{"formula": "CoCuTi", "sg": "I4mm", "case": "under biaxial strain of +2.4% in the (001) plane", "xc": "EAM (force field)", "remark": "doubtful: it relaxed to a cell whose proportions differ from the given one's by over 8%", "strain energy per atom [meV per atom]": 3.539, "avg. in-plane stress (+ = tension) [GPa]": 1.872}
{"formula": "C40 titanium disilicide", "case": "at 3 GPa", "xc": "r2SCAN", "average volume per atom [Å^3/atom]": 13.7, "experiment": "TiSi2 (Fddd) at ambient pressure: volume 14.14 Å³/atom (diffraction)"}
{"formula": "Mg2Rh4Si3SnY2", "sg": "C2/m", "case": "46% unlike-species pairs, P-1 ordering", "xc": "r2SCAN", "formation energy per atom [eV per atom]": -0.87}
{"formula": "MgZn2O3", "sg": "P3m1", "case": "+2.4% uniaxial strain along [11-20]", "xc": "r2SCAN", "remark": "without LO-TO splitting", "highest phonon wavenumber at q = 0 (without LO–TO splitting) [cm^-1]": 625}
{"formula": "Hf2S8TaZr", "sg": "P3m1", "xc": "r²SCAN-L", "remark": "doubtful: it includes the strain energy of another functional's geometry", "formation energy per atom [eV per atom]": -1.60}
{"formula": "Nb8V", "sg": "I4/mmm", "case": "ε_[001] = -1.6%, uniaxial", "xc": "PBEsol", "D(E) averaged from about 0.2 eV below to about 0.2 eV above EF [states/eV per atom]": 1.450, "strain energy per atom [meV per atom]": 2.493, "uniaxial stress σ (positive in tension) [GPa]": -2.824}
{"formula": "Mn3O6W", "sg": "R-3", "case": "ε_[11-20] = -0.5%, uniaxial", "xc": "PBEsol", "remark": "not the ground state", "average volume per atom [Å^3/atom]": 11.6, "experiment": "unstrained Mn3O6W (R-3): volume 11.96 Å³/atom (diffraction)"}
{"formula": "MnB4", "sg": "Immm", "xc": "HSE06", "calculated bandgap [eV]": 0.00}
{"formula": "Ni3RuY4", "sg": "I4/mmm", "case": "(001) biaxial strain, ε∥ = +1.5%, ε⊥ = 0", "xc": "PBEsol", "D(E) averaged from about 0.4 eV below to about 0.4 eV above EF [states/eV per atom]": 0.629, "strain energy per atom [meV per atom]": 5.809, "avg. in-plane stress (+ = tension) [GPa]": 3.276}
{"formula": "CrPS2", "sg": "C2/m", "xc": "HSE12s", "magnetic moment per atom [μ_B/atom]": 0.00}
{"formula": "Ta5S8", "sg": "C2/m", "case": "at 3 GPa", "xc": "r²SCAN+D3(BJ)", "a [Å]": 24.92, "lattice constant b [Å]": 3.230, "unit cell dimension c [Å]": 5.700, "density ρ [g cm⁻³]": 8.601, "mean NN distance [Å]": 2.436, "d_min(S–first shell) [Å]": 2.410}
{"formula": "Cs2CdSi", "sg": "Cmcm", "xc": "HSE06", "CBM effective mass [m0]": 0.38}
{"formula": "Ag4Au4Sn", "sg": "I4/mmm", "xc": "MACE-MPA-0 (machine-learned potential)", "remark": "without LO-TO splitting", "highest phonon wavenumber at q = 0 (without LO–TO splitting) [cm^-1]": 126}
{"formula": "Ag8As6Ba4BiSn", "sg": "I-42m", "xc": "r2SCAN", "formation energy per atom [eV per atom]": -0.55}
{"formula": "As3Ga5In3Sb5", "sg": "Pmm2", "case": "under biaxial strain of +1.5% in the (100) plane", "xc": "r2SCAN", "distance from gallium to the furthest atom in its first coordination sphere [Å]": 2.683, "ε⊥ (normal to the (100) plane) [%]": -0.821}
{"formula": "AlAsSiS", "sg": "P3m1", "case": "-1% biaxial strain in the (0001) plane", "xc": "rev-vdW-DF2", "average volume per atom [Å^3/atom]": 22.4}